Calculated properties

Task: estimate the r2SCAN meta-GGA result for CoGa3(BO3)4 (R-3).
Answer: ΔEf -2.23 eV atom⁻¹

Task: estimate the r2SCAN meta-GGA result for Co8Au (I4/mmm).
Answer: ΔEf 0.09 eV atom⁻¹

Q: What does r2SCAN meta-GGA give for Bi₂ZnO₄ (P4₂/mbc)?
A: The ΔEf is -1.34 eV atom⁻¹.

Q: What does r2SCAN meta-GGA give for SrLaPt₆P₂ (P4mm)?
A: The ΔEf is -1.03 eV atom⁻¹.

Task: estimate the r2SCAN meta-GGA result for 4H-ZnS (P6₃mc).
Answer: ΔEf -0.98 eV atom⁻¹
Experimentally, ZnS (F-43m) has a formation enthalpy of -206 kJ/mol (298 K, thermochemical tables).

Task: estimate the r2SCAN meta-GGA result for Cu₃TaSe₂S₂ (F4̄3m).
Answer: ΔEf -0.66 eV atom⁻¹

Q: What does r2SCAN meta-GGA give for Zn₁₆(O₂)₂(OH)₁₅F₁₃ (P1)?
A: The ΔEf is -1.65 eV atom⁻¹.

Task: estimate the r2SCAN meta-GGA result for chalcopyrite AgAlTe₂.
Answer: ΔEf -0.44 eV atom⁻¹

Task: estimate the r2SCAN+D4 result for Ti2Sb3S4 (P-1).
Answer: ΔEf -0.98 eV atom⁻¹

Q: What does r2SCAN meta-GGA give for Mg₃V₃O₈ (R3̄m)?
A: The ΔEf is -2.81 eV atom⁻¹.

Q: What does r2SCAN meta-GGA give for NaY₂PS₂ (P3̄m1)?
A: The ΔEf is -2.06 eV atom⁻¹.

Q: What does r2SCAN meta-GGA give for Hf₂V₃N₅ (C2/m)?
A: The ΔEf is -1.56 eV atom⁻¹.

Q: What does r2SCAN meta-GGA give for Li₄MgZr₃N₆ (P3m1)?
A: The ΔEf is -1.33 eV atom⁻¹.

Q: What does r2SCAN+rVV10 give for CsMgScSe3 (Cmcm)?
A: The ΔEf is -1.72 eV atom⁻¹.

Task: estimate the r2SCAN meta-GGA result for ZrAu (P4/nmm).
Answer: ΔEf -0.60 eV atom⁻¹

Task: estimate the r2SCAN meta-GGA result for Sm3Sc2Pt3 (P63/mcm).
Answer: ΔEf -1.06 eV atom⁻¹